Q: What does DFT (PBEsol) give for monoclinic LiAu (P2/m, No. 10)?
A: The calculated energy gap is 0.00 eV.

Q: What does HSE06@PBE give for orthorhombic SrPbHf₂O₆ (Amm2, No. 38) (-2.4% uniaxial strain along [010], other dimensions held)?
A: The calculated energy gap is 4.58 eV.

Q: What does HSE06@PBE give for tetragonal RbGa₃ (I4̄m2, No. 119) (+2.4% biaxial strain in the (100) plane, other dimensions held) (remark: doubtful: the step to a band edge, which was taken from another method's bands, may not hold here)?
A: The calculated energy gap is 0.27 eV.

Task: estimate the DFT (PBEsol) result for NaAu4Sb2 (R-3m).
Answer: calculated energy gap 0.00 eV

Task: estimate the DFT (LDA) result for CaHfS3 (P3m1).
Answer: calculated energy gap 1.00 eV

Q: What does GW (G0W0 from PBEsol) give for rhombohedral Mg₂AsI (R3m, No. 160) (+3% uniaxial strain along [11-20])?
A: The calculated energy gap is 1.45 eV.

Q: What does HSE06@PBE give for cubic spinel ZnIn₂O₄?
A: The calculated energy gap is 2.64 eV.

Q: What does DFT (r2SCAN) give for Pd3Pb2S2 (R-3m) (+2% uniaxial strain along [11-20])?
A: The calculated energy gap is 0.00 eV.

Q: What does DFT (PBEsol) give for cubic Ca₃VO₄ (Pm3̄m, No. 221)?
A: The calculated energy gap is 1.26 eV.

Task: estimate the HSEsol result for AuGaSeTe (P3m1) (at 2 GPa).
Answer: calculated energy gap 0.00 eV

Q: What does mBJ give for trigonal Ga₃AlIn₂N₆ (P31m, No. 157) (+3% uniaxial strain along [1-100], other dimensions held)?
A: The calculated energy gap is 2.21 eV.

Task: estimate the DFT (PBEsol) result for Cu2SeTe (P-6m2) (-0.8% uniaxial strain along [0001]).
Answer: calculated energy gap 0.00 eV

Task: estimate the hybrid DFT (HSE06) result for rhombohedral B₂SbAs (R3m, No. 160).
Answer: calculated energy gap 1.35 eV

Q: What does DFT (PBEsol) give for SrPbSe2 (R-3m) (on the lattice of CaPbSe2)?
A: The calculated energy gap is 1.32 eV.

Q: What does HSE06@PBE give for monoclinic Mg₅HgO₆ (P2/m, No. 10)?
A: The calculated energy gap is 2.84 eV.

Q: What does WC give for orthorhombic ordered AlP₀.₈As₀.₂ (Imm2, No. 44) (-3% uniaxial strain along [100], other dimensions held)?
A: The calculated energy gap is 1.01 eV.

Task: estimate the hybrid DFT (HSE06) result for TaNbBi2 (Imm2) (remark: doubtful: the step to a band edge, which was taken from another method's bands, may not hold here).
Answer: calculated energy gap 0.00 eV

Q: What does PBE0 give for orthorhombic PbTiO₃ (Amm2, No. 38) (on the lattice of BaTiO3)?
A: The calculated energy gap is 3.95 eV.

Task: estimate the GLLB-SC result for monoclinic SnGeSSe (Pm, No. 6) (+2% biaxial strain in the (001) plane, other dimensions held).
Answer: calculated energy gap 1.55 eV

Task: estimate the DFT (r2SCAN) result for rhombohedral ordered Ga₀.₅Al₀.₅Sb (R3m, No. 160).
Answer: calculated energy gap 0.69 eV

Task: estimate the GW (G0W0 from PBE) result for orthorhombic ordered W₀.₇₅Mo₀.₂₅Se₂ (Pmm2, No. 25).
Answer: calculated energy gap 1.12 eV

Q: What does DFT (PBEsol) give for an isolated sheet of PbSe (+2.4% biaxial strain in its plane)?
A: The calculated energy gap is 1.25 eV.

Q: What does PBE+D3(BJ) give for rhombohedral InBPAs (R3m, No. 160) (at 2.5 GPa)?
A: The calculated energy gap is 0.00 eV.

Q: What does PBEsol0 give for tetragonal ordered Sc₀.₈In₀.₂N (I4/mmm, No. 139) (+1.5% biaxial strain in the (001) plane)?
A: The calculated energy gap is 1.92 eV.

Q: What does DFT (PBE) give for an isolated sheet of BiSbTe₃?
A: The calculated energy gap is 0.74 eV.

Task: estimate the HSE06@PBE result for trigonal InBN₂ (P3m1, No. 156) (at 6 GPa).
Answer: calculated energy gap 1.88 eV

Task: estimate the rSCAN result for monoclinic ordered Si₀.₅Ge₂.₅Sb₄ (Pm, No. 6).
Answer: calculated energy gap 0.00 eV

Q: What does HSE06@PBE give for orthorhombic Ba₂YInSe₅ (Cmc2₁, No. 36) (-1% biaxial strain in the (001) plane)?
A: The calculated energy gap is 2.05 eV.
Measurements on unstrained Ba2YInSe5 (Cmc21) find a band gap of 2.31 eV (powder, diffuse reflectance).

Task: estimate the HSE06@PBE result for monoclinic CaHfTa₂O₈ (P2, No. 3).
Answer: calculated energy gap 5.96 eV

Task: estimate the HSE06@PBE result for ilmenite CdSnO3 (R-3) (-1.5% biaxial strain in the (0001) plane).
Answer: calculated energy gap 2.82 eV
In the lab, unstrained CdSnO3 (ilmenite, R-3) shows a band gap of 3.07 eV.

Task: estimate the DFT (LDA) result for monoclinic Sn₂GeSiO₈ (C2/m, No. 12).
Answer: calculated energy gap 1.69 eV

Task: estimate the DFT (PBE) result for an isolated sheet of GeBi₂S₂Te₂ (+3.2% uniaxial strain in its plane, at right angles to a shortest lattice vector, other dimensions held).
Answer: calculated energy gap 0.70 eV